First-principles data

| Crystal | Space group | Case | Functional | Remark | Result | measured |
|---|---|---|---|---|---|---|
| CsAlS2 | C2/c | -1.5% uniaxial strain along [010] | GW (G₀W₀@HSE06) | - | calculated E$_g$^dir 5.700 eV | - |
| C$_8$H$_4$N$_2$Se$_2$ | #14 | - | HSE06+D3 | - | calculated E$_g$^dir 3.719 eV | - |
| Pb$_4$Hg$_2$SeTe$_5$ | #8 | - | HSE06 hybrid DFT | - | calculated E$_g$^dir 1.458 eV | - |
| KBaP | #216 | (110)-plane biaxial strain: -2.4% | QSGW | - | calculated E$_g$^dir 2.495 eV | - |
| Mo3S5Se | R3 | - | rev-vdW-DF2 | doubtful: this method may have relaxed the cell to another structure than the given one | calculated E$_g$^dir 0.571 eV | - |
| Ca$_4$Hf$_3$O$_{10}$ | #139 | - | B1WC | - | calculated E$_g$^dir 5.340 eV | - |
| C$_5$H$_9$Cl$_4$Hg$_2$NO$_2$ | #1 | - | DFT-LDA | - | calculated E$_g$^dir 2.967 eV | - |
| Cs$_2$UO$_4$ | #139 | +2.25% (001) biaxial strain, out-of-plane dimension fixed | HSE06 hybrid DFT | - | calculated E$_g$^dir 3.779 eV | - |
| perovskite KTaO$_3$ | - | +2% (110) biaxial strain, out-of-plane dimension fixed | DFT-LDA | - | calculated E$_g$^dir 2.504 eV | unstrained KTaO3 (Pm-3m): smallest direct gap = 4.35 eV (single crystal, spectroscopic ellipsometry) |
| RbClF6 | R-3m | on the lattice of KClF6 | DD-RSH-CAM | - | calculated E$_g$^dir 7.245 eV | - |
| SeO$_2$ | #26 | pressurized to 1 GPa | rev-vdW-DF2 | doubtful: it relaxed to a cell whose proportions differ from the given one's by over 8% | calculated E$_g$^dir 3.644 eV | - |
| Ca2UP2O10 | C2/m, #12 | - | LDA+U | - | calculated E$_g$^dir 3.027 eV | - |
| AsBrSr2 | R-3m | in the Sr2AsCl lattice | GLLB-SC | - | calculated E$_g$^dir 3.219 eV | - |
| In$_2$TiF$_6$ | #164 | +2.4% strain applied along the [1$\bar{1}$00] axis | HSE06 hybrid DFT | - | calculated E$_g$^dir 3.972 eV; strain energy -0.533 meV atom⁻¹; uniaxial tensile stress (negative in compression) -0.261 GPa | - |
| NaAgBaFeV$_2$O$_8$ | #156 | - | HSE06 hybrid DFT | doubtful: a missing or small moment may come from starting with too little spin, or none | calculated E$_g$^dir 3.189 eV | - |
| AgGaS$_2$ | #156 | -1.5% strain applied along the [11$\bar{2}$0] axis | HISS | - | calculated E$_g$^dir 2.175 eV; reciprocal of the direction-averaged inverse hole effective mass 0.716 mₑ | unstrained AgGaS2 (I-42d): band gap = 2.73 eV |